Simulation summary

HSE gives Al2Te4O11 in Pc a mean atomic volume of 14.4 Å³ per atom.
r2SCAN+rVV10 gives IrSbSe<sub>4</sub> in C2/m a mean atomic volume of 23.9 Å³ per atom.
rev-vdW-DF2 predicts that SiTe in Cmc21 has a mean atomic volume of 28.2 Å³ per atom.
r2SCAN+rVV10 gives Sn<sub>4</sub>NaTe<sub>5</sub> in Immm a mean atomic volume of 31.0 Å³ per atom.
r²SCAN gives LuHf4N5 in R-3m a mean atomic volume of 11.8 Å³ per atom.
r2SCANh gives LaSiBO<sub>5</sub> in P3<sub>1</sub> a mean atomic volume of 11.5 Å³ per atom. Measurements on LaSiBO5 (P31) find a volume of 11.33 Å³/atom (diffraction).
r²SCAN predicts that NiVF6 in R-3 has a mean atomic volume of 11.9 Å³ per atom.
r2SCAN+rVV10 predicts that In4Sb3As in I-42m has a mean atomic volume of 32.9 Å³ per atom.